Calculated properties

## Ru3Se4 [R-3m]
rev-vdW-DF2 results
mean atomic volume: 18.9 Å³/atom

## Hf5Mo4 [P-3m1]
TM results
mean atomic volume: 18.5 Å³/atom

## IrNiSi [P4/nmm]
LDA results
mean atomic volume: 12.0 Å³/atom

## cubic antiperovskite Ca3GeO, 1 GPa
MACE-MPA-0 (machine-learned potential) results
mean atomic volume: 21.5 Å³/atom
observed: Ca3GeO (Pm-3m) at ambient pressure: volume 21.14 Å³/atom (diffraction)

## Cr2TaMoC4 [P2/m]
r²SCAN results
mean atomic volume: 9.9 Å³/atom

## pyrochlore Lu2Pt2O7, (111) plane strained biaxially by -3.6%
PBEsol results
mean atomic volume: 11.1 Å³/atom

## Nb4W2Si3Ge [Amm2]
r²SCAN results
mean atomic volume: 15.5 Å³/atom

## MnFeRhGe [F-43m]
HSE06 results
remark: doubtful
mean atomic volume: 13.6 Å³/atom